orthorhombic Y2IrRh3Ge4 [C222]
functional: LDA
average DOS within approximately ±0.4 eV of the Fermi level: 0.485 states/eV per atom

rhombohedral Cr2TiZr2N5 [R3m], neutral zirconium vacancy (site 1 of 2), supercell of 40 atoms
functional: r²SCAN
remark: not the ground state
average DOS within approximately ±0.4 eV of the Fermi level: 0.223 states/eV per atom
spin polarization near the Fermi level: -18.69 %
net spin magnetization integrated over the cell: 20.69 μ_B
largest on-site spin moment: 2.477 μ_B

rhombohedral Ir2PdSn4 [R-3m]
functional: HSE06
average DOS within approximately ±0.4 eV of the Fermi level: 0.344 states/eV per atom

trigonal HfAuAl [P31m], neutral aluminum on the hafnium site, supercell of 27 atoms
functional: PBEsol
average DOS within approximately ±0.4 eV of the Fermi level: 0.396 states/eV per atom

Hf3Pd2CuZn3 [P-62m], In substituting for Zn, 11.1% In
functional: PBEsol
average DOS within approximately ±0.4 eV of the Fermi level: 0.578 states/eV per atom

Sc2Zn3Si [Fmmm], neutral Si vacancy, 36-atom cell
functional: SG4
average DOS within approximately ±0.4 eV of the Fermi level: 0.579 states/eV per atom

tetragonal Ti2Rh9Cu [P4/mmm], neutral rhodium vacancy (site 4 of 4), supercell of 48 atoms
functional: HSE06
average DOS within approximately ±0.4 eV of the Fermi level: 0.579 states/eV per atom

PtNi12Sb3 [P4/mmm]
functional: PBEsol
average DOS within approximately ±0.4 eV of the Fermi level: 1.167 states/eV per atom

rhombohedral ordered Zr0.5Ti1.5V3Ir [R3m]
functional: r²SCAN
average DOS within approximately ±0.4 eV of the Fermi level: 0.681 states/eV per atom
G_VRH: 80.71 GPa
aggregate Young's modulus Y (VRH): 212.8 GPa
Zr2V3Ir–Ti2V3Ir mixing energy (R-3m endmembers as reference): 7.094 meV per atom
polycrystalline Poisson's ratio ν (Hill average): 0.318
longitudinal wave velocity of the polycrystalline aggregate: 6.013 km s⁻¹

cubic Nb6WAl [Pm-3]
functional: HSEsol
average DOS within approximately ±0.4 eV of the Fermi level: 0.642 states/eV per atom

tetragonal ZrNi2Ge3 [I4/mmm]
functional: HSE06
average DOS within approximately ±0.4 eV of the Fermi level: 0.293 states/eV per atom

tetragonal ScNi2Au [P4/mmm], neutral gold on the scandium site, supercell of 32 atoms
functional: PBEsol
average DOS within approximately ±0.4 eV of the Fermi level: 0.330 states/eV per atom

trigonal BaSbAs [P3m1], substitutional aluminum impurity at the arsenic site, 1 in every 9 substituted
functional: PBEsol
remark: doubtful: the cells may differ in a second way, such as a distortion that only some of them made, so their differences needn't come from the stated change
average DOS within approximately ±0.4 eV of the Fermi level: 0.422 states/eV per atom

hexagonal Ta2AgAl3 [P63/mmc], neutral silver on the tantalum site, supercell of 36 atoms
functional: r2SCAN-L
average DOS within approximately ±0.4 eV of the Fermi level: 0.332 states/eV per atom

rocksalt NpSb
functional: r²SCAN
remark: doubtful: the run may have ended in a false, metastable or unconverged electronic or spin state
average DOS within approximately ±0.4 eV of the Fermi level: 1.544 states/eV per atom
spin polarization near the Fermi level: 89.39 %
largest on-site spin moment: 3.786 μ_B
observed: ordered moment 2.5 μB (polycrystal, for Np)

orthorhombic Mg4La2PdPt [Amm2]
functional: LDA
average DOS within approximately ±0.4 eV of the Fermi level: 0.598 states/eV per atom

MoPt4 [C2/m], Zn substituting for Pt, 1 in 24
functional: PBEsol
average DOS within approximately ±0.4 eV of the Fermi level: 0.779 states/eV per atom

hexagonal Y6NiSn2 [P-62m], neutral yttrium vacancy (14-fold site), supercell of 27 atoms
functional: r²SCAN
average DOS within approximately ±0.4 eV of the Fermi level: 1.077 states/eV per atom

La9In3N2 [P-3m1], neutral C interstitial, 28-atom cell
functional: MS0
average DOS within approximately ±0.4 eV of the Fermi level: 0.651 states/eV per atom

hexagonal Ti2NAs [P63/mmc], substitutional bismuth impurity at the titanium site, 1 in every 16 substituted
functional: PBEsol
average DOS within approximately ±0.4 eV of the Fermi level: 0.438 states/eV per atom

monoclinic Mg3Zn8Ga [Cm], neutral magnesium vacancy (next to 3 Ga, 1 Mg and 12 Zn), supercell of 36 atoms
functional: HSE06
average DOS within approximately ±0.4 eV of the Fermi level: 0.249 states/eV per atom

NbSiBi [P4/nmm]
functional: HSE06
average DOS within approximately ±0.4 eV of the Fermi level: 0.222 states/eV per atom

orthorhombic TaNb2N3 [Imm2], neutral nitrogen vacancy (site 2 of 4), supercell of 24 atoms
functional: optB88-vdW
average DOS within approximately ±0.4 eV of the Fermi level: 0.294 states/eV per atom

hexagonal Zr3Nb2MoN6 [P-6m2], substitutional tungsten impurity at the niobium site, 1 in every 8 substituted
functional: BEEF-vdW
average DOS within approximately ±0.4 eV of the Fermi level: 0.446 states/eV per atom

triclinic Y5Ir2 [P-1], substitutional copper impurity at the iridium site, 1 in every 8 substituted
functional: PBEsol
average DOS within approximately ±0.4 eV of the Fermi level: 1.040 states/eV per atom

full-Heusler MnRu2Sb, substitutional iron impurity at the manganese site, 1 in every 8 substituted
functional: PBEsol
average DOS within approximately ±0.4 eV of the Fermi level: 0.596 states/eV per atom
spin polarization near the Fermi level: 65.03 %
net spin magnetization integrated over the cell: 33.09 μ_B
largest on-site spin moment: 3.561 μ_B

tetragonal CoPtNi2 [I-4m2], neutral cobalt vacancy, supercell of 32 atoms
functional: PBEsol
average DOS within approximately ±0.4 eV of the Fermi level: 1.330 states/eV per atom
spin polarization near the Fermi level: -51.83 %
net spin magnetization integrated over the cell: 26.47 μ_B
largest on-site spin moment: 1.905 μ_B

CuAu-type NbIr, substitutional calcium impurity at the iridium site, 1 in every 16 substituted
functional: HISS
average DOS within approximately ±0.4 eV of the Fermi level: 0.520 states/eV per atom

orthorhombic BaNi2Ga2 [Cmcm], neutral barium vacancy, supercell of 30 atoms
functional: PBEsol
average DOS within approximately ±0.4 eV of the Fermi level: 0.633 states/eV per atom

tetragonal BaRh2GaAs [I4mm]
functional: HSE06
average DOS within approximately ±0.4 eV of the Fermi level: 0.230 states/eV per atom

triclinic ordered Ga0.7Al0.3 [P-1], substitutional tin impurity at the gallium site (site 4 of 4), 1 in every 28 substituted
functional: r²SCAN
remark: doubtful: the cells may differ in a second way, such as a distortion that only some of them made, so their differences needn't come from the stated change
average DOS within approximately ±0.4 eV of the Fermi level: 0.347 states/eV per atom

cubic VCo3 [Pm-3m], substitutional tungsten impurity at the cobalt site, 1 in every 24 substituted
functional: LDA
average DOS within approximately ±0.4 eV of the Fermi level: 1.070 states/eV per atom